Calculated properties

compound, space group, system, theory, remark, result, experiment
WO3, P4/nmm, -, rev-vdW-DF2, -, frequency of the lowest Γ-point optical mode (negative values denote imaginary frequencies) -158.3 1/cm, -
cubic SrF2, Fm-3m, "+1.6% biaxial strain in the (110) plane, other dimensions held", PBEsol, -, strain energy 3.210 meV atom⁻¹; average of the two in-plane principal stresses (tension taken as positive) 2.497 GPa, -
hexagonal Ca₂H₃PO₆, P6̄2m, +1.2% axial strain in the [0001] direction, PBE0@PBE, -, theoretical energy gap 4.21 eV, -
cubic Lu₄OsFe₆Ge₆, Im3̄m, -, PBE, -, magnetization M 0.46 Bohr magnetons per atom, -
tetragonal Na₃AgO₃, P4₂/mnm, -, mBJ, -, theoretical energy gap 2.63 eV, -
tetragonal HfWCN, P4/mmm, lattice parameters set to HfNbCN values, PBE, -, average nearest-neighbor distance 2.251 Å; mean bond length between the W site and its 6 nearest neighbours 2.260 Å, -
WRuO4, Cmmm, +2% biaxial strain in the (010) plane, PBEsol, -, lattice constant a 6.893 Å; lattice parameter b 6.778 Å; unit cell dimension c 2.834 Å; theoretical density 8.751 g/cm3; average nearest-neighbor distance 1.973 Å; smallest first-neighbour distance of ruthenium 1.989 Å, -
cubic SnTe₂, Fd3̄m, -1.5% (001) biaxial strain, AM05, -, average DOS within approximately ±0.4 eV of the Fermi level 0.613 states/eV per atom, -
orthorhombic Sc₃FeSi₃, Pnma, -, PBE, -, maximum spin magnetic moment on a single atom 0.000 μB, -
GdZnTl, P63/mmc, -0.8% biaxial strain in the (0001) plane, SevenNet-0 (machine-learned potential), -, mean atomic volume 23.9 Å^3/atom, -
tetragonal Na₂TiWO₆, P4/mmm, -, PET-MAD-S 1.6 (machine-learned potential), -, C44 70.61 GPa; Poisson's ratio (Voigt–Reuss–Hill average) 0.256; polycrystalline longitudinal sound velocity 7.583 km/s; transverse wave speed cT in a polycrystalline solid 4.341 km/s; Debye temperature ΘD from the average sound velocity 636.0 K, -
pyrite PtP₂, -, -, r2SCAN, -, mean atomic volume 15.6 Å^3/atom, volume = 15.40 Å³/atom (diffraction)
LiInPCl, P-6m2, -, r2SCAN, -, average DOS within approximately ±0.2 eV of the Fermi level 0.706 states/eV per atom; Fermi-surface average of vF 2.299 10⁵ m/s, -
La2FeGaO6, P4/mmm, -, PBEsol, -, average DOS within approximately ±0.2 eV of the Fermi level 0.293 states/eV per atom; spin polarization around the Fermi energy -65.14 %, -
tetragonal ordered FeSe₀.₂₅Te₀.₇₅, P4mm, -, optB88-vdW, -, magnetization M 1.00 Bohr magnetons per atom, -
niccolite (NiAs), -, +1.5% axial strain in the [112̄0] direction, LDA, -, mean atomic volume 13.6 Å^3/atom, unstrained NiAs (P63/mmc): volume = 14.07 Å³/atom (diffraction)
SiGe5N8, Pm, -, LAK, -, conduction-band effective mass 0.30 mₑ, -
tetragonal Ba₂CeMoS₆, P4/mmm, -, PET-OMat-S (machine-learned potential), -, mean atomic volume 26.3 Å^3/atom, -
Cd2AsH, P4/mmm, -, PW91, -, E_form 0.20 eV per atom, -
tetragonal ordered Mg₀.₅Cd₂.₅As₂, P4̄2m, -, PET-OMAD-S (machine-learned potential), without LO-TO splitting, top zone-centre optical mode 241 1/cm, -
NiMo2, P-3m1, -, PBEsol, -, "average DOS within approximately ±0.2 eV of the Fermi level 1.056 states/eV per atom; direction-averaged Drude plasma frequency 6.724 eV; ωp (basal plane) 7.667 eV; bare c-axis plasma frequency ωp,c 4.248 eV; ρ × λ (directional average) 6.041 10⁻¹⁶ Ω m²; basal-plane ρλ 4.815 10⁻¹⁶ Ω m²", -
PtSi, Pmmn, on the lattice of NiSi, WC+SOC, -, theoretical energy gap 0.00 eV, "unstrained PtSi (B31, Pnma): band gap = 0 eV (a metal, no gap)"
chalcopyrite AgAlTe₂, -, -, PBE+D3(BJ), -, conduction-band effective mass 0.12 mₑ, -
monoclinic ordered Hf₃Ta₀.₅Nb₀.₅C₄, C2/m, "-4.5% biaxial strain parallel to (001), zero out-of-plane strain", rev-vdW-DF2, -, average DOS within approximately ±0.4 eV of the Fermi level 0.216 states/eV per atom, -
orthorhombic TaMoIrCo₅, Amm2, -, LDA, -, magnetization M 0.00 Bohr magnetons per atom, -
tetragonal ordered Ba₀.₅Sr₀.₂₅Ca₀.₂₅TiO₃, I4/mmm, -, SevenNet-0 (machine-learned potential), -, E_form -3.14 eV per atom, -
monoclinic Si₂CGe, Pm, external pressure of 3 GPa, PBEsol, -, mean atomic volume 15.0 Å^3/atom, -
monoclinic ordered NbW₀.₅Mo₀.₅O₄, C2/m, +2.4% (100) biaxial strain, PBE, -, mean atomic volume 11.8 Å^3/atom, -
ScS, Fm-3m, on the lattice of LaS, r2SCAN, -, bulk modulus 9 GPa, -
orthorhombic SnSO₄, Pnma, external pressure of 3 GPa, rVV10, -, mean atomic volume 12.9 Å^3/atom, SnSO4 (Pnma) at ambient pressure: volume = 13.87 Å³/atom (diffraction)
spinel CoRh₂O₄, -, external pressure of 4 GPa, PW91, -, magnetization M 0.43 Bohr magnetons per atom, -
monoclinic GeSi₁₁, Cm, +1.2% (001) biaxial strain, PET-MAD-S 1.6 (machine-learned potential), -, strain energy 2.998 meV atom⁻¹; average of the two in-plane principal stresses (tension taken as positive) 1.948 GPa, -